[PET-MAD-S 1.6 (machine-learned potential)] MgTiGa2 in P4/mmm: formation energy = -0.34 eV/atom
[HSE06] Li2Cd2BrCl5 in No. 1: calculated direct band gap = 4.191 eV
[HSEsol] Li2CuPS4 in I-4: B_0 = 49 GPa
[optB88-vdW] NiCuGaAl in No. 216: formation energy = -0.28 eV/atom
[r²SCAN] indium phosphide in No. 136: elastic tensor component C33 = 124.6 GPa, elastic tensor component C44 = 25.98 GPa, Poisson's ratio ν_H in the Hill approximation = 0.332, Vickers hardness (empirical model) = 3.582 GPa, speed of sound (longitudinal, polycrystalline) = 4.601 km s⁻¹, transverse elastic wave velocity in the polycrystal = 2.305 km s⁻¹ [measured: InP (F-43m): Poisson's ratio 0.292 (isotropic average of measured elastic constants), microindentation hardness 4.1 GPa, longitudinal speed of sound 5.13 km/s; InP (zincblende, F-43m): transverse speed of sound 3.1 km/s (300 K)]
[PBEsol] In7N2P4As in No. 160, -2.25% strain along the [11-20] axis, no transverse cell relaxation (remark: without LO-TO splitting): top zone-centre optical mode = 509 cm⁻¹
[HSE03] KAlF2Cl2 in No. 123: V/N = 18.4 Å³/atom
[r²SCAN] NaAuC2 in No. 123: V/N = 18.0 Å³/atom
[PBEsol] NbRhSn half-Heusler: lowest optical-branch frequency at the BZ center (negative for an imaginary mode) = 189.6 cm⁻¹, mean phonon thermal conductivity κ_ph at a temperature of 300 K = 17.62 W m-1 K-1, isotopically pure lattice thermal conductivity κ_pure at 300 K, averaged over x, y and z = 18.05 W m-1 K-1
[HSE12] Cs2TeBr3Cl3 in Cm (remark: doubtful): m_e* = 0.57 mₑ
[PBEsol] ZnGeN2 in R3m: B_0 = 163 GPa
[r2SCANh] In5AlSb3As3 in No. 156: calculated direct band gap = 0.228 eV
[r2SCAN+D3(BJ)-ATM] BaBiAsB2O7 in R3: static k value = 12.5
[AFQMC] wurtzite cadmium sulfide in No. 186: cohesive energy E_c = 2.879 eV/atom [measured: cohesive energy 131.6 kcal/mol]
[MS1] Mg6SnO8 in No. 225: m_e* = 0.35 mₑ
[MACE-MPA-0 (machine-learned potential)] Nb5Ni in No. 65, (001) biaxial strain, ε_∥ = +2%, ε_⊥ = 0 (remark: without LO-TO splitting): top zone-centre optical mode = 189 cm⁻¹